Computed values

crystal  symmetry  system  expt.  functional  remark  result
Nb2O5  C2/m  +4.5% shear deformation between [001] and [010]  -  PBEsol  -  energy difference ΔE with respect to the unstrained lattice 2.063 meV/atom; shear stress 0.838 GPa
Y3IrAl3SnGe  P-6  uniaxial strain ε = -1.5% along [11-20]  -  MACE-MPA-0 (machine-learned potential)  -  cell volume per atom 21 Å³/atom
PbP  P-3m1  -  -  LDA  -  cell volume per atom 23 Å³/atom
Cs2CaCd2S4  C2/m  -  -  HSE06  -  cell volume per atom 30 Å³/atom
Nb3ReS6Se2  Imm2  -  -  rVV10  -  heat of formation -1.0 eV atom⁻¹
LiHf2N3  P-3m1  -  -  RPA@r²SCAN  doubtful: it includes the strain energy of another functional's geometry  heat of formation -1.6 eV atom⁻¹
RhNiCu3Al5  P4mm  +2% biaxial strain in (100), no Poisson relaxation  -  SevenNet-0 (machine-learned potential)  -  energy difference ΔE with respect to the unstrained lattice 9.389 meV/atom; mean in-plane stress σ∥ (positive = tensile) 5.363 GPa
Ba6NiAu  P-31c  lattice fixed to that of Ba6NiCu  -  PBEsol  -  elastic stiffness constant C33 29.62 GPa; elastic stiffness constant C44 8.28 GPa; Poisson's ratio from the Hill-averaged bulk and shear moduli 0.263; isotropic aggregate VP 2.316 km s⁻¹; transverse acoustic velocity vT in polycrystalline form 1.313 km s⁻¹; ΘD (elastic) 121.4 K
RuIrNi3Al5  P4mm  biaxially strained by +2% in the (001) plane  -  PET-OMAD-S (machine-learned potential)  -  cell volume per atom 13 Å³/atom
ZrMo2Se4Te2  Cm  biaxially strained by -1.5% in the (010) plane  -  HISS+SOC  -  calculated energy band gap 0.4 eV
Ba2CdAs2  Ibam  -  -  PET-OMAD-S (machine-learned potential)  -  Hill shear modulus 15.02 GPa; isotropic Young's modulus in the Voigt–Reuss–Hill (VRH) scheme 39.88 GPa; Poisson's ratio from the Hill-averaged bulk and shear moduli 0.327; isotropic aggregate VP 3.229 km s⁻¹; transverse acoustic velocity vT in polycrystalline form 1.636 km s⁻¹; ΘD (elastic) 172.4 K
ZnS  P3m1  at a pressure of 2 GPa  ZnS (F-43m) at ambient pressure: highest zone-centre phonon = 277 cm⁻¹ (Raman scattering at room temperature)  PBEsol  without LO-TO splitting  maximum zone-center phonon frequency (no LO-TO splitting) 349 1/cm
ZnSnO2  Imma  -  -  rVV10  -  calculated energy band gap 1.4 eV
C4H6N2O4  P-1  at a pressure of 2 GPa  -  rVV10  -  calculated lowest direct band-gap energy E_dir 2.913 eV
RuNi3Al4  P4/mmm  -  -  r2SCAN  -  heat of formation -0.7 eV atom⁻¹
ordered PbCd2Se1.5Te1.5  Cm  -  -  optB88-vdW  -  electron band mass 0.38 m_e